Simulation summary

formula	space group	system	functional	remark	result	observed
AgCu2Sn4	C2/m	-	r²SCAN	-	B0 72 GPa	-
Sn2Ni3Cu2	C2/m	-	r²SCAN	-	distance from tin to the closest atom in its first coordination shell 2.505 Å; distance from tin to the furthest atom in its first coordination sphere 2.598 Å	-
PdCo4	C2/m	-	EAM (force field)	-	lowest optical phonon frequency at Γ (imaginary shown as negative) 121.2 cm⁻¹	-
Zr2HfS3Se3	Cm	+0.8% isotropic strain within the (001) plane	r2SCAN+rVV10	-	directionally averaged hole effective mass (harmonic mean) 0.726 m0	-
ZnCuAgSiS4	I-4	-	PET-OMAD-S+D3(BJ) (machine-learned potential)	-	enthalpy of formation -0.58 eV/atom	-
NbHfBaNaO6	F-43m	-	HSE06@PBE	-	theoretical electronic band gap 4.33 eV	-
CdAgY	C2/m	-	r²SCAN	doubtful: it relaxed to a cell whose proportions differ from the given one's by over 8%	theoretical electronic band gap 0.00 eV	-
ordered SnS0.25Se1.5Te0.25	P3m1	under uniaxial strain of +4.5% in the [11-20] direction	HISS	-	average DOS within approximately ±0.4 eV of the Fermi level 0.073 states/eV per atom	-
cooperite (PtS)	-	-	HSE	doubtful: it includes the strain energy of another functional's geometry	enthalpy of formation -0.63 eV/atom	formation enthalpy = -82.4 kJ/mol (cooperite, 298.15 K)
Zn2RbBr5	C2	-	PET-MAD-S 1.6 (machine-learned potential)	-	enthalpy of formation -1.42 eV/atom	-
Mo4Cr3Nb2	P-3m1	-	GGA-PBEsol	-	enthalpy of formation 0.05 eV/atom	-
Zn8Co	P-62m	-	DFT-LDA	-	average DOS within approximately ±0.2 eV of the Fermi level 0.412 states/eV per atom; degree of spin polarisation around EF -38.74 %; largest atomic spin magnetic moment 0.355 μ_B	-
SnNiCa	P4/nmm	under uniaxial strain of +2% in the [001] direction	HSE	-	theoretical electronic band gap 0.00 eV	-
C4H12F4O2Se2Sn2	P-1	under uniaxial strain of +2.4% in the [100] direction	ωB97X	-	theoretical smallest direct gap 9.632 eV	-
PbCsI3	Cmcm	-	GGA-PBEsol	-	mean atomic volume 44.4 Å3/atom	PbCsI3 (Pnma): volume = 44.39 Å³/atom (293 K, diffraction)
C7H6ClNO2	P-1	-	HSE06+D3	-	mean atomic volume 10.6 Å3/atom	volume = 10.99 Å³/atom (293 K, diffraction)
GaNbTiC	P-6m2	-	r²SCAN	-	C33 289.9 GPa; C44 130.6 GPa; Poisson's ratio (Voigt–Reuss–Hill average) 0.226; longitudinal sound velocity vl (polycrystalline) 7.038 km/s; isotropic aggregate VS 4.186 km/s; Debye temperature from elastic constants 573.2 K	-
RbIrAsO6	P312	-	r²SCAN	-	average DOS within approximately ±0.2 eV of the Fermi level 0.275 states/eV per atom; degree of spin polarisation around EF 72.90 %; largest atomic spin magnetic moment 1.425 μ_B	-
Mn4N	Pm-3m	-	r²SCAN	doubtful	enthalpy of formation -0.21 eV/atom	formation enthalpy = -30.5 kcal/mol (ε, 298 K)
Co4PdCu	P-6	+1.6% uniaxial strain along [11-20]	optB88-vdW	-	net spin moment 1.14 Bohr magnetons per atom	-
In4BPAs4	Imm2	-	PET-MAD-S 1.6 (machine-learned potential)	-	lowest optical phonon frequency at Γ (imaginary shown as negative) 19.94 cm⁻¹	-
Ta2PdSb3	P-4m2	on the lattice of Hf2PdSb3	HSE12s	-	theoretical electronic band gap 0.00 eV	-
CrMo6Ta	Cmmm	-	HSE	-	B0 273 GPa	-
Ga2Co3Ni3	Pmmm	+3.6% isotropic strain within the (001) plane	r²SCAN	-	average DOS within approximately ±0.2 eV of the Fermi level 0.759 states/eV per atom; degree of spin polarisation around EF -65.75 %; largest atomic spin magnetic moment 1.889 μ_B	-